Calculated properties

Mg5Al6O14 [P-1] / DFT-r2SCAN / mass density: 3.61 g cm⁻³ / energy above the lowest-energy combination of other phases: 50 meV per atom / cohesion energy: 5.95 eV atom⁻¹
monoclinic rubidium polyphosphate [P21/c, no. 14] / r2SCAN+rVV10 / mass density: 3.40 g cm⁻³ / energy above the lowest-energy combination of other phases: -83 meV per atom / cohesion energy: 5.07 eV atom⁻¹
rhombohedral lithium metaborate [R-3c, no. 167] / DFT-r2SCAN / calculated E_gap: 5.24 eV [experiment: LiBO2 (P21/c): optical gap = 7.56 eV (vacuum-UV transmission cutoff)]
half-Heusler yttrium platinum antimonide, temperature: 300, bands: hse06, carriers: holes, doping: 19 / AMSET without the carriers' screening of phonons (r2SCAN's bands fitted to HSE06's, with spin-orbit coupling) / AMSET thermopower at 300 K for 10¹⁹ cm⁻³ hole doping: 188 μV K⁻¹ / peak thermoelectric power factor (PF) for holes calculated with AMSET at 300 K: 34.8 μW/(cm K²) / peak thermoelectric power factor (PF) for holes along the most favorable axis calculated with AMSET at 300 K: 34.8 μW/(cm K²) / ratio of the maximum p-type power factor along the best axis to the worst-axis power factor at the same carrier concentration (AMSET, 300 K): 1.0 / dimensionless figure of merit at 300 K, optimized over hole concentration, for an assumed phonon thermal conductivity: 0.72
tetragonal PbGa2Te4 [I422, no. 97] / r2SCAN+rVV10 / shear modulus of elasticity: 16 GPa / modulus of elasticity: 41 GPa
rhombohedral Co3InSnS2 [R-3m, no. 166], temperature: 300 / DFT-HSE06 / maximum directional lattice thermal conductivity κ_lat at T = 300 K (BTE with HSE06 force constants): 9.00 W/mK / average isotopically pure lattice thermal conductivity at 300 K (BTE, HSE06): 7.61 W/mK / Γ_4ph/Γ_total of heat-carrying modes (300 K, BTE, HSE06): 9.9 % / Λ50 at 300 K (phonon BTE, HSE06): 20.1 nm / a-axis lattice thermal conductivity at 300 K (BTE, HSE06): 9.00 W/mK / HSE06 phonon thermal conductivity in the b direction at 300 K from Boltzmann transport theory: 9.00 W/mK
KBaPb2Hf2TiTaS12 [P-1] / DFT-r2SCAN / magnetic moment per atom: 0.00 Bohr magnetons per atom
hexagonal Dy3Ga2Sn3 [P-62m, no. 189] / phonons alone in r2SCAN, at 300 K / mean free path of conduction electrons at 300 K with the r2SCAN meta-GGA: 9.3 nm
hexagonal Co9SnGe8 [P-6m2, no. 187] / DFT-r2SCAN / ΔEf: -0.07 eV atom⁻¹
tetragonal GdYO2Te [I4mm, no. 107] / r2SCAN with the gap of HSE06, with independent particles / optical constant k of the film at 193 nm: 2.00 / 193 nm refractive index (RI) of the film: 2.06
tetragonal NaSrMgGaSe4 [I-4, no. 82] / DFT-r2SCAN / bulk elastic modulus: 37 GPa
cubic PmPd2In [Fm-3m, no. 225] / DFT-r2SCAN (remark: 4f moments left out) / magnetic moment per atom: 0.00 Bohr magnetons per atom
tetragonal Ag6MoSiO8 [I41/amd, no. 141] / DFT-HSE06 / calculated E_gap: 0.70 eV
tetragonal ReAlSi [I4mm, no. 107] / DFT-r2SCAN / mass density: 9.92 g cm⁻³ / cohesion energy: 5.78 eV atom⁻¹
stannite CuZn2GaSe4 [I-42m] / perturbation theory (r2SCAN) / ε∞ (AMSET input): 7.7
rhombohedral CaZnGaAs2 [R-3m, no. 166] / DFT-HSE06 / calculated E_gap: 0.56 eV
cubic Cd3BeSe4 [P-43m, no. 215] / r2SCAN+rVV10 / volume per atom: 25.1 Å³/atom
trigonal ScMg3Al5C6 [P31m, no. 157], (2-1-11) surface / DFT-r2SCAN / surface energy: 1.44 J/m^2
monoclinic BiV3O9 [C2/c, no. 15] / r2SCAN+rVV10 / magnetic moment per atom: 0.00 Bohr magnetons per atom
monoclinic Ca2Ru2O7 [P21, no. 4] / HSE06, on the structure from r2SCAN, of the electrons alone, at long wavelengths / refractive index (RI): 2.614 / double refraction: 0.255
orthorhombic HfV4O12 [Pbcn, no. 60] / DFT-r2SCAN / shear modulus of elasticity: 7 GPa / modulus of elasticity: 15 GPa
half-Heusler ZrCoSb [F-43m, no. 216], gap: G0W0, wavelength: 365, period: 100, width: 30, height: 150 / r2SCAN with the gap of G0W0@r2SCAN, with independent particles / 365 nm refractive index (RI) of the film: 2.84 / optical constant k of the film at 365 nm: 2.92
Ca2Mg2Cu6Zn9 [R-3m], spin-orbit: if heavy / DFT-r2SCAN / ρph(300 K) along the best-conducting direction (r2SCAN, SOC-corrected where applicable): 12.03 uOhm cm / resistivity anisotropy ρ_max/ρ_min (r2SCAN, with any spin-orbit correction): 1.06 / phonon-limited resistivity at 77 K from the Ziman formula (r2SCAN, including any spin-orbit correction): 2.16 uOhm cm / Drude momentum relaxation time of electrons at 300 K in r2SCAN, with any spin-orbit coupling correction included: 13.9 fs / Drude plasma energy at the r2SCAN level, with any correction for the spin-orbit interaction: 5.29 eV / r2SCAN square-wire resistivity ρ (w = 8 nm, T = 300 K, any SOC correction included): 26.3 uOhm cm
YbGa2N2 [P63/mmc] / DFT-HSE06 / calculated lowest direct bandgap: 0.85 eV / calculated band gap with SOC: 0.41 eV